According to LDA, the (11-20) face of trigonal ordered Sc0.5Al0.5N (No. 156) (5.0 Å film) has an electron affinity of 2.88 eV. According to SevenNet-l3i5+D3(BJ) (machine-learned potential), a sheet of Mo2S3Se (Pm) (1 layer) has a cleaving energy of 0.52 J/m^2. According to HSE03, neutral Hf_Zr in a sheet of ordered Hf0.5Zr0.5Se2 (24-atom cell) has an ionisation energy of 6.06 eV. According to PBEsol, a sheet of SnGePI has a unit cell dimension a of 3.923 Å, a b-axis lattice constant of 4.485 Å, an avg. NN distance r_NN of 2.627 Å, a vertical height h between the lowest and highest atoms of 9.322 Å and a mean bond length at the I site for 2-fold coordination of 3.038 Å. At the PBEsol+D3(BJ) level, a neutral Si vacancy (site 2 of 5) in Si5C3 (Pm) (32-atom cell, Si-rich) (remark: doubtful: it includes the strain energy of another functional's geometry) shows a formation energy of 3.55 eV. According to r2SCAN, Co2NiSi6 (C2/m) has a N(E) within ~0.4 eV of E_F of 0.215 states/eV per atom. At the PBE level, the (001) face of monoclinic ordered Sn0.25Si0.25Ge0.5 (No. 12) (14.2 Å film, hydrogen-capped) shows an electron affinity of 4.07 eV. According to PBE, Bi_Fe in a sheet of FeS (25% Bi) (remark: doubtful) has an E_vac − E_F of 4.81 eV. At the PBE+D3(BJ) level, a nanosheet of β-GaSe (No. 194) (1 layer) shows a computed energy band gap of 2.05 eV. As measured, GaSe (P63/mmc) has an optical gap of 3.3 eV (nanostructure, 1 layer, cathodoluminescence). At the PET-MAD-S 1.6 (machine-learned potential) level, VWN2 (Pmm2) shows a K_0 of 317 GPa. At the vdW-DF-cx level, the (110) face of tetragonal CoCuAl2 (No. 123) (10.2 Å film) (remark: doubtful: it includes the strain energy of another functional's geometry) shows a γ_surf of 1.91 J/m^2. According to PET-MAD-S 1.6+D3(BJ) (machine-learned potential), monoclinic BiSbN2F2 (No. 15) (remark: without LO-TO splitting) has a top zone-centre optical mode of 712 cm⁻¹. According to PBE, tetragonal PdSi (No. 129) has a computed energy band gap of 0.00 eV. Experiment gives PdSi (B31, Pnma) a band gap of 0 eV (a metal, no gap). According to LDA, the (11-20) face of trigonal TiWN (No. 156) (4.5 Å film) (remark: doubtful: it includes the strain energy of another functional's geometry) has a γ_surf of 3.22 J/m^2. According to LAK, the (11-20) face of rhombohedral ordered Mg0.8Cd0.2Se (No. 160) (6.4 Å film) (remark: doubtful: it includes the strain energy of another functional's geometry) has a γ_surf of 0.56 J/m^2. At the LDA level, a nanosheet of monoclinic BiBr3 (No. 12) (2 layers) shows a computed E_g^dir of 2.697 eV. According to RPBE, the (001) face of monoclinic Ag2Al3 (No. 12) (10.0 Å film) has an E_vac − E_F of 3.92 eV. At the optB88-vdW level, a nanosheet of rhombohedral Bi2SeTe2 (No. 160) (1 layer) shows a cleaving energy of 0.39 J/m^2. At the PBEsol level, orthorhombic Mg3RuC4 (No. 71) shows a ΔH_f of 0.22 eV atom⁻¹. According to r2SCAN+D3(BJ), the (11-20) face of rhombohedral Ga2GeTe (No. 160) (4.2 Å film) has a computed E_g^dir of 1.429 eV. At the HSE06@PBE level, rhombohedral InGaAl2O6 (No. 146) shows a computed max. energy gap near E_F of 4.644 eV and a computed energy gap between occupied and unoccupied states of 4.644 eV. According to MACE-MPA-0 (machine-learned potential), trigonal HfZr2W3N6 (No. 143) has a mean atomic volume of 11.6 Å3/atom. According to PBEsol, orthorhombic ordered W0.6Mo0.4 (No. 69) has a N(E) within ~0.2 eV of E_F of 0.535 states/eV per atom. At the PBEsol level, cubic Ba2ZrTiO6 (No. 225) shows a mixing enthalpy with respect to Pm-3m BaTiO3 and Pm-3m BaZrO3 of -3.712 meV atom⁻¹. At the HSE06@PBE level, monoclinic ordered Si0.5Ge0.5 (No. 8) shows a computed max. energy gap near E_F of 0.939 eV and a computed energy gap between occupied and unoccupied states of 0.939 eV. When Si0.5Ge0.5 (alloy, amorphous) is measured, the optical gap is 1.43 eV (film, hydrogenated a-Si,Ge:H, about 50 at.% Ge, magnetron sputtered, Tauc plot). At the PBE+D3 level, the (11-20) face of rhombohedral CdZnSeTe (No. 160) (6.6 Å film) shows an electron affinity of 3.77 eV. At the r2SCAN level, a neutral Re vacancy in hcp Re (P63/mmc) (48-atom cell) shows a N(E) within ~0.4 eV of E_F of 0.830 states/eV per atom. At the optB88-vdW level, the (110) face of cubic ZrPtSn (No. 216) (13.6 Å film) shows an E_vac − E_F of 4.02 eV. According to PBEsol+U, the (010) face of brookite (TiO2) (13.8 Å film) (remark: doubtful: it includes the strain energy of another functional's geometry) has a γ_surf of 1.31 J/m^2. In the lab, TiO2 (brookite, Pbca) shows a mean surface energy of 1 J/m² (calorimetry). At the PBE+D3(BJ) level, a sheet of CuSnO2 (P4mm) (1 layer) (remark: doubtful) shows a N(E) within ~0.2 eV of E_F of 0.237 states/eV per atom. At the HSE06 level, a neutral O interstitial in HfZrSi2O8 (Pm) (24-atom cell) shows a computed max. energy gap near E_F of 5.856 eV and a computed energy gap between occupied and unoccupied states of 5.856 eV. At the PBEsol level, fcc Ag shows a mean atomic volume of 16.6 Å3/atom. In experiments on it, the volume is 17.06 Å³/atom (diffraction).